Calculated properties

Formula; Symmetry; System; Method; Remark; Result; observed
Ge₃Si₃N₈; Pm, no. 6; +0.75% isotropic strain within the (001) plane; revPBE; -; orientationally averaged effective hole mass (harmonic average) 1.193 m_e; -
WMoO₆; P2₁/m, no. 11; +3% isotropic strain within the (001) plane; PBE0@PBE; -; calculated minimum direct band gap 4.806 eV; -
ferroelectric LiTaO₃; -; +1.5% strain applied along the [112̄0] axis; PET-MAD-S 1.6+D3(BJ) (machine-learned potential); -; volume 10.4 Å3/atom; unstrained LiTaO3 (R3c): volume 10.57 Å³/atom (293 K, diffraction)
monoclinic HfO₂; -; +1.5% isotropic strain within the (001) plane; GGA-PBEsol; -; calculated band gap E_g 3.93 eV; unstrained HfO2 (monoclinic, P21/c): band gap 5.7 eV
Zr₄Nb₂CN₅; Pm, no. 6; -1% isotropic strain within the (100) plane; GGA-PBEsol; -; "longest Nb bond length in the first coordination shell 2.311 Å; out-of-plane strain ε_⊥ for the (100) orientation 0.831 %"; -
Sc₃Al₂N₅; R3̄m, no. 166; -4.5% isotropic strain within the (0001) plane; AM05; -; "total energy per atom referenced to zero strain 77.00 meV atom⁻¹; half-trace of the in-plane stress tensor (compression negative) -29.20 GPa"; -
spinel Sn₃N₄; -; +5.4% shear deformation between [110] and [001]; GGA-PBE; -; calculated band gap E_g 0.00 eV; unstrained Sn3N4 (γ, spinel, Fd-3m): band gap 1.6 eV (direct, approximate)
rutile TiO2; P42/mnm; at 2.5 GPa; MACE-MPA-0 (machine-learned potential); -; volume 10.5 Å3/atom; TiO2 (P42/mnm) at ambient pressure: volume 10.41 Å³/atom (diffraction)
TiWO₅; I4mm, no. 107; -; PET-MAD-S 1.6+D3(BJ) (machine-learned potential); -; volume 17.1 Å3/atom; -
YSc₄N₅; Immm, no. 71; -3% isotropic strain within the (100) plane; PET-MAD-S 1.6 (machine-learned potential); -; "total energy per atom referenced to zero strain 31.24 meV atom⁻¹; half-trace of the in-plane stress tensor (compression negative) -14.71 GPa"; -
YSc₂N₃; Immm, no. 71; -; PET-OMAD-S (machine-learned potential); -; "G_H 140.9 GPa; VRH Young's modulus 338.3 GPa; polycrystalline Poisson's ratio ν (Hill average) 0.200; polycrystalline longitudinal elastic wave velocity v_l 8.666 km/s; polycrystalline shear wave velocity 5.307 km/s; Debye temperature Θ_D from the average sound velocity 757.5 K"; -
In2Al3As5; R3m; -; GGA-PBE; -; volume 25.8 Å3/atom; -
BAl₂N₃; P3m1, no. 156; under 12 GPa pressure; WC; -; volume 8.6 Å3/atom; -
TiVO₄; I4̄m2, no. 119; +3.6% isotropic strain within the (001) plane; GGA-PBE; -; out-of-plane strain ε_⊥ for the (001) orientation -4.635 %; -
Li₄CuCoO₄; P2/m, no. 10; -; GGA-PBE; -; volume 9.6 Å3/atom; -
GdCu₃Ga₇; R3̄c, no. 167; -; PBE+U; -; magnetic moment per atom 0.65 μ_B/atom; -
WS2; P63/mmc; +2% biaxial strain in the (0001) plane, other dimensions held; PBE+D3(BJ); -; "lowest zone-center optical phonon frequency (negative if imaginary) 27.55 cm⁻¹; mean electronic dielectric constant ε_∞ 11.73; static refractive index n(0) averaged over directions 3.425"; "unstrained WS2 (3R, R3m): electronic permittivity 19 (in the basal plane, 298 K, derived from reflectance at 0.83 um); unstrained WS2 (layered, uniaxial, P63/mmc): refractive index 2.44 (at 1550 nm, along c, spectroscopic ellipsometry)"
Tl3ClBr2; P-6m2; -2.4% biaxial strain in the (0001) plane; GGA-PBE; -; "orientationally averaged effective hole mass (harmonic average) 0.420 m_e; total energy per atom referenced to zero strain 3.032 meV atom⁻¹; half-trace of the in-plane stress tensor (compression negative) -0.520 GPa"; -
Al3Ta3N8; Pm; -; r²SCAN; -; volume 13.3 Å3/atom; -
calcite-type InBO₃; R3̄c, no. 167; -1.5% isotropic strain within the (0001) plane; HSE06@PBE; -; calculated band gap E_g 4.76 eV; unstrained InBO3 (R-3c): band gap 5.4 eV (powder)
Mo; P6₃/mmc, no. 194; -; MEAM (force field); doubtful: it relaxed to a cell whose proportions differ from the given one's by over 8%; volume 15.7 Å3/atom; Mo (Im-3m): volume 15.58 Å³/atom (diffraction)
CrTaO₄; Cmmm, no. 65; -; r²SCAN; -; max. atomic spin moment m_s 2.861 Bohr magnetons; -
SnSi₂CGe₂; Imm2, no. 44; (100) in-plane biaxial strain of +3.6%, no out-of-plane cell relaxation; GGA-PBE; -; calculated band gap E_g 0.00 eV; -
antiperovskite Fe₂Ni₂N; P4/mmm, no. 123; +2.4% isotropic strain within the (001) plane; GGA-PBEsol; -; magnetic moment per atom 1.25 μ_B/atom; -
K₂SnWO₆; P4/mmm, no. 123; -; PET-OMat-S (machine-learned potential); -; "G_H 92.01 GPa; VRH Young's modulus 225.2 GPa; elastic stiffness constant C11 338.7 GPa; elastic stiffness constant C12 71.35 GPa; elastic stiffness constant C13 58.71 GPa; elastic stiffness constant C33 203.8 GPa"; -
Mg₂Zn₂S₂SeTe; P1, no. 1; -; GGA-PBE; -; effective mass of electrons 0.18 m_e; -
MnFePtNi₉; P3m1, no. 156; -; GGA-PBEsol; -; volume 11.1 Å3/atom; -
Gd₂Fe₇P₄; Pmn2₁, no. 31; -; PBE+U; -; "unit-cell edge length a 3.725 Å; unit cell dimension b 9.310 Å; c-axis lattice parameter 10.23 Å"; -
ScInN2; P4/mmm; at 6 GPa; GGA-PBE; without LO-TO splitting; ω_max(Γ) 518 cm⁻¹; -
YScInN₃; I4mm, no. 107; -; r2SCAN+rVV10; -; volume 12.9 Å3/atom; -
IrSb3; Im-3; +1.6% uniaxial strain along [111]; r²SCAN; -; "unit-cell edge length a 9.352 Å; mass density 9.057 g/cc; mean NN distance 2.637 Å; minimum first-shell coordination distance d_min of Ir 2.635 Å; longest Ir bond length in the first coordination shell 2.653 Å; average transverse strain -0.414 %"; "unstrained IrSb3 (Im-3): a = 9.253 Å; unstrained IrSb3 (skutterudite, Im-3): density 9.35 g/cm³"
Ta₃NbCo₈; R3m, no. 160; -1.5% isotropic strain within the (0001) plane; GGA-PBE; -; "unit-cell edge length a 4.680 Å; c-axis lattice parameter 23.54 Å; mass density 12.35 g/cc; mean NN distance 2.479 Å; minimum first-shell coordination distance d_min of Nb 2.747 Å; longest Nb bond length in the first coordination shell 2.908 Å"; -